Calculated properties

AuIn2 (space group Fm-3m, No. 225) by r2SCAN -> solar-weighted absorptance of a planar surface 24 %, quasi-static Q_LSPR (−ε_1/ε_2) at 633 nm 0.08, reflectance R at λ = 633 nm 63 %, visible light transmission (VLT) at 10 nm film thickness 11 %
LiPd4H4 (space group I4/m, No. 87) by r2SCAN -> ρ 8.55 g cm⁻³, signed distance to the hull of all other phases (positive above) 18 meV per atom, energy of cohesion 3.24 eV per atom, N(E_F) 0.23 per eV per atom
K2TeSe2 (space group Immm) by the Wannier-Mott model (on r2SCAN's masses and permittivity) -> Wannier exciton Bohr radius a_X 10.7 Å, E_b (Wannier-Mott) 0.103 eV
Ca2Pd3Si (space group R-3m, No. 166) by r2SCAN -> ρ 6.51 g cm⁻³, signed distance to the hull of all other phases (positive above) -17 meV per atom, energy of cohesion 4.35 eV per atom, N(E_F) 0.24 per eV per atom
KH3F4 (space group R3, No. 146) by r2SCAN -> cell volume per atom 15 Å³/atom [measured: KH3F4 (R-3c): volume = 11.86 Å³/atom (diffraction)]
NaW3O9 (space group Pmmm, No. 47) by r2SCAN+rVV10 -> charge-current spin polarization P_j (majority spin positive) 0.0 %, square root of the Fermi-surface average of v_F² 4.44 10⁵ m/s, smallest principal plasma frequency 2.46 eV, product of bulk resistivity and electron mean free path 26.1 10⁻¹⁶ Ω m², ρλ along the best axis 20.4 10⁻¹⁶ Ω m², worst-axis ρλ product 33.4 10⁻¹⁶ Ω m²
Rb2LiAlF6 (space group Fm-3m) by PBEsol -> theoretical smallest direct band-gap energy E_g,dir 7.52 eV
WS2 (space group P63/mmc) by HSE06+D3 -> heat of formation -0.9 eV per atom [measured: formation enthalpy = -259.4 kJ/mol (C7, 298.15 K)]
K4HgP2 (space group R-3m, No. 166), temperature: 300 by Boltzmann equation in PET-MAD (on a structure that the potential relaxed and DFT didn't) -> average lattice thermal conductivity at 300 K from the Boltzmann transport equation with a machine-learned potential 1.10 W/(m·K), BTE-calculated κ_latt in the direction of easiest heat flow at 300 K (ML interatomic potential) 1.20 W/(m·K), smallest principal value of the MLIP-based BTE lattice thermal conductivity tensor at 300 K 1.10 W/(m·K), ratio of largest to smallest principal lattice thermal conductivity at 300 K from the phonon Boltzmann equation with a machine-learnt potential 1.13, isotropic average of κ_l at 300 K in the absence of isotopic disorder (MLFF-based Boltzmann transport calculation) 1.10 W/(m·K), mean frequency-normalised phonon linewidth at 300 K from MLIP-based Boltzmann transport 4.9 %
SrNiPF (space group P4/nmm) by PBEsol -> bulk resistivity at room temperature 52 uOhm cm
La2CeO5 (space group R-3m, No. 166) by HSE06 -> theoretical smallest direct band-gap energy E_g,dir 3.67 eV
Cs2Pb2Si4O11 (space group Fmm2, No. 42) by r2SCAN -> heat of formation -2.5 eV per atom